Computed values

[r2SCAN] C14 Laves phase Au2K: bulk modulus K = 62 GPa
[PBE] B1 aluminum nitride: bulk modulus K = 252 GPa [experiment: bulk modulus 221 GPa (rocksalt)]
[r2SCAN+rVV10] N2SrZr in R-3m: bulk modulus K = 166 GPa
[r2SCAN+rVV10] IrSiAs in Pmn21: bulk modulus K = 187 GPa
[r2SCAN] InLaPt2 in P63/mmc: bulk modulus K = 106 GPa
[PBE] Y2CH2 in P-3m1: bulk modulus K = 95 GPa
[PBE] Tm2BeSiO6 in P21/c: bulk modulus K = 186 GPa
[r2SCAN+rVV10] BaCl4Tl2 in I-42d: bulk modulus K = 31 GPa
[r2SCAN] As2Li2Zr in P-3m1: bulk modulus K = 62 GPa
[PBE] L12 ZrIr3 in Pm-3m: bulk modulus K = 271 GPa
[r2SCAN] AlNTiV in P-3m1: bulk modulus K = 179 GPa
[r2SCAN] KNaO6Ta2 in I4/mmm: bulk modulus K = 211 GPa
[r2SCAN] NbO8Ta3 in C2: bulk modulus K = 230 GPa
[r2SCAN] ScIn5 in Fmmm: bulk modulus K = 55 GPa
[r2SCAN+rVV10] CsTe4Tl3 in P4/mcc, non-spin-polarized: bulk modulus K = 22 GPa
[r2SCAN+rVV10] BaPtSi in P213: bulk modulus K = 84 GPa
[r2SCAN] RbZnScF6 in Pmma: bulk modulus K = 87 GPa
[r2SCAN] F6PdZn in R-3: bulk modulus K = 42 GPa
[r2SCAN] IrGe in C2/m: bulk modulus K = 201 GPa
[r2SCAN] CeScSi-type GdGeTi: bulk modulus K = 88 GPa
[r2SCAN] Be3Mn in P4/mmm: bulk modulus K = 123 GPa
[PBE] Er3Cu4Sn4 in Immm: bulk modulus K = 84 GPa
[PBE] Lu2O3 (lutetia) in Pmma: bulk modulus K = 144 GPa [experiment: Lu2O3 (Ia-3): bulk modulus 144 GPa (powder, equation of state)]
[PBE] CrGeHf in Pnma: bulk modulus K = 125 GPa